First-principles data

1. Mn2Rh3Ge [P-3m1], (11-20) surface, 6.4 Å film: GGA-PBEsol work function φ 4.7 eV
2. (010) Tl5BiSe4 surface [No. 12], film thickness 6.4 Å: GGA-PBEsol electron affinity χ 4.1 eV
3. monoclinic La2MnNiO6: r²SCAN calculated maximum gap around the Fermi energy 1.633 eV, calculated energy gap between occupied and unoccupied states 1.633 eV [experiment: band gap = 1.42 eV (monoclinic B-site ordered double perovskite, ceramic, UV-visible absorption)]
4. Ru2Pt3 [No. 166]: r²SCAN+SOC formation energy from the elements 0.0 eV/atom
5. CuZnBi [F-43m], (110) surface, 4.4 Å film: GGA-PBEsol work function φ 3.4 eV
6. MgCe2Si2 [No. 127], Si_Mg×, 30-atom cell, chemical potentials of the pure elements: GGA-PBEsol formation enthalpy 0.2 eV
7. Y4Ru3Ni [I4/mmm], (100) surface, 11.9 Å film: HSE06 (remark: doubtful: it includes the strain energy of another functional's geometry) specific surface energy 1.6 J/m2
8. GaN (gallium(III) nitride), slab cut parallel to the (110) plane, approx. thickness 8 Å, In instead of the outermost Ga: LDA average DOS within approximately ±0.2 eV of the Fermi level 0.137 states/eV per atom
9. Cd2HgSeTe2 [Cmc21], (010) surface, 7.8 Å film: TM calculated E_g 1.3 eV
10. TiZr2TaSe8 [C2/m]: LDA average DOS within approximately ±0.4 eV of the Fermi level 0.392 states/eV per atom
11. Ca2LaAlN [No. 10], Zn_Al, 1 out of 6: r²SCAN+rVV10 substitution energy 0.4 eV
12. Ti4RuFe3 [P4/mmm], (110) surface, 8.4 Å film: HSE06 calculated E_g 0.0 eV
13. LaRh2B2N [I4/mmm], neutral La vacancy, 30-atom cell, from the pure elements: r²SCAN formation enthalpy 4.6 eV
14. (111) β-cobalt surface, film thickness 10.0 Å: r²SCAN work function φ 5.1 eV [experiment: Co (fcc, Fm-3m): work function = 5 eV]
15. AgCl (silver(I) chloride) [No. 160], V_Cl× (site 1 of 3), simulation box of 24 atoms: HSE06 calculated maximum gap around the Fermi energy 2.546 eV, calculated energy gap between occupied and unoccupied states 0.000 eV [experiment: undoped AgCl (phase not stated): band gap = 3.2 eV (50 K)]
16. LaRhCoAs2 [No. 129]: HSE06 average DOS within approximately ±0.4 eV of the Fermi level 0.299 states/eV per atom